Computed values

Cu2ZrCl6 (Cm) / r2SCAN+rVV10 with independent particles and HSE06's gap, where absorption reaches 1 per μm (remark: by direct transitions alone, 0.15 eV above the indirect gap) / photon energy at α = 1 × 10⁴ cm⁻¹ 3.48 eV
Ca2AuN (Cmcm) / r2SCAN / calculated density 6.16 g cm⁻³ / decomposition energy ΔEd (compound minus competing phases) -38 meV atom⁻¹ / cohesive energy (E_coh) 4.01 eV per atom / D(EF) 0.08 per eV per atom
Sr3Cu2Zn2Sb4 (P-3m1, no. 164) / r2SCAN / calculated Eg 0.00 eV
Hf3Zr3PdBi2 (P-62m, no. 189) / PBEsol / e-ph-limited resistivity at 300 K, minimised over current direction 20.05 μΩ cm / resistivity anisotropy ρ_max/ρ_min 8.01 / ρph(77 K) from Ziman's resistivity formula 9.02 μΩ cm / relative temperature coefficient of the electron-phonon resistivity, d(ln ρ)/dT, at 300 K 0.351 % per K / electron mean free time in the Drude model at 300 K 9.9 fs / PBEsol plasma energy 3.20 eV
Rb4NaBi2 (R-3m, no. 166) / r2SCAN+rVV10 / max ν_NQR(²⁰⁹Bi) 187.19 MHz
BaSmFe2O5 (P4/mmm, no. 123) / r2SCAN / calculated density 6.82 g cm⁻³ / decomposition energy ΔEd (compound minus competing phases) 11 meV atom⁻¹
MgMoO4 (Cmcm, no. 63) / HSE06 / calculated min. direct gap 5.47 eV [expt.: MgMoO4 (C2/m): band gap = 4.97 eV (single crystal, optical absorption edge)]
Na2AgSb (Cmcm, no. 63) / r2SCAN+rVV10 / calculated Kane energy at the minimum direct band gap 1.02 eV / calculated absorption onset relative to the band gap 0.43 eV